Calculated properties

orthorhombic antimony triselenide (+2% (100) biaxial strain) was studied in MACE-MPA-0+D3(BJ) (machine-learned potential), where its average volume per atom equals 28.0 A^3/atom. Experiment gives unstrained Sb2Se3 (Pnma) a volume of 26.92 Å³/atom (diffraction). tetragonal ordered W$_{0.5}$Mo$_{0.5}$O$_3$ (space group P4cc) was studied in AM05 (remark: doubtful), where its harmonic average of the effective mass of holes over crystal directions equals 1.749 m₀. Within r²SCAN, trigonal WNbS$_2$Se$_2$ (space group P3m1) (remark: doubtful: it includes the strain energy of another functional's geometry) is found to have an enthalpy of formation of -0.89 eV atom⁻¹. Within PBE, hexagonal ordered Ge$_{0.5}$Si$_{0.5}$O$_2$ (space group P6$_3$) (ordering with P3 symmetry, 100% of pairs unlike) is found to have an energy relative to the P321 ordering of 9.698 meV per atom. tetragonal Ni$_2$NH (space group P-4m2) (at p = 16 GPa) was studied in PBEsol, where its average volume per atom equals 7.5 A^3/atom. Within SevenNet-l3i5 (machine-learned potential), trigonal ReMoP$_2$ (space group P-3m1) (remark: without LO-TO splitting) is found to have a maximum zone-center phonon frequency (no LO-TO splitting) of 432 cm^-1. HfGe2SiO8 (space group Cmmm) (+1.2% uniaxial strain along [010]) was studied in MACE-MPA-0+D3(BJ) (machine-learned potential), where its average volume per atom equals 9.9 A^3/atom. trigonal potassium aluminum molybdate (space group P-3m1) (-1.2% (0001) biaxial strain) was studied in PBE, where its a equals 5.541 Å, its unit-cell edge length c equals 7.412 Å, its density equals 3.252 g/cm3, its average nearest-neighbor distance equals 1.876 Å, its shortest K–neighbor distance in the first coordination shell equals 2.977 Å and its longest center-to-vertex distance in the K coordination polyhedron equals 3.770 Å. In the lab, unstrained KAlMo2O8 (P-3m1) shows a = 5.545, c = 7.07 Å and a density of 3.4 g/cm³ (X-ray density). Within PBE, ScBi2AlO6 (space group R3) is found to have an a of 5.603 Å, a unit-cell edge length c of 14.07 Å, a density of 7.630 g/cm3 and an average nearest-neighbor distance of 2.036 Å. Within r²SCAN, triclinic CrRb$_2$I$_6$O$_{18}$ (space group P-1) is found to have a max. atomic spin moment m$_s$ of 2.100 μB. cubic InY$_3$N$_4$ (space group Pm-3m) (in the unit cell of Sc$_3$InN$_4$) was studied in LDA, where its Voigt–Reuss–Hill shear modulus equals 177.8 GPa, its E$_{VRH}$ equals 462.1 GPa, its single-crystal elastic constant C11 equals 798.5 GPa, its single-crystal elastic constant C12 equals 178.0 GPa and its single-crystal elastic constant C44 equals 120.2 GPa. Within TPSS, trigonal ordered Hg$_{0.5}$Zn$_{0.5}$Se (space group P3m1) (+1.6% (10-10) biaxial strain) is found to have an average volume per atom of 27.1 A^3/atom. orthorhombic InBAsP (space group Pmm2) was studied in LDA (remark: doubtful: it includes the strain energy of another functional's geometry), where its enthalpy of formation equals 0.14 eV atom⁻¹. orthorhombic ZnGeN2 (space group Pna21) (+1% biaxial strain in the (001) plane) was studied in PBE, where its E$_{strain}$ equals 2.353 meV per atom and its average in-plane stress (tensile positive) equals 3.576 GPa. Within AM05, tetragonal iron (space group I4/mmm) is found to have an average volume per atom of 10.1 A^3/atom. In the lab, Fe (Im-3m) shows a volume of 11.77 Å³/atom (300 K, diffraction). Within GLLB-SC, orthorhombic ordered In$_{0.25}$Sc$_{0.75}$N (space group Pmm2) (+3% (001) biaxial strain) is found to have a calculated E$_g$ of 2.52 eV.